tantalum niobium oxide TaNbO5 [Pm], uniaxial strain ∥ [001]: +3% / r²SCAN / theoretical smallest direct gap 2.925 eV
magnesium zinc oxide MgZnO2 [R-3m], uniaxial strain ∥ [1-100]: +2% / HSE06@PBE / theoretical smallest direct gap 4.718 eV [experimental value: MgZnO2 (alloy, P63mc): band gap 4.5 eV (film)]
K2MgHfO4 [C2/m], +1% uniaxial strain along [001] / PBE / theoretical smallest direct gap 3.859 eV
Zn2SnGeO6 [R3], -0.75% equibiaxial strain in (10-10) / PBEsol / theoretical smallest direct gap 1.480 eV
rock-salt KCl [Fm-3m] / GW (G0W0 from LDA) / theoretical smallest direct gap 8.081 eV [experimental value: band gap 8.5 eV (rock-salt, approximate)]
GeTiO3 [P4mm] / PBEsol / theoretical smallest direct gap 2.628 eV
potassium silver chloride KAg2Cl3 [Immm], lattice parameters set to KNa2Cl3 values / PBE0 / theoretical smallest direct gap 3.933 eV
W2Mo2S3Se5 [P3m1] / PBE+D3(BJ) / theoretical smallest direct gap 0.979 eV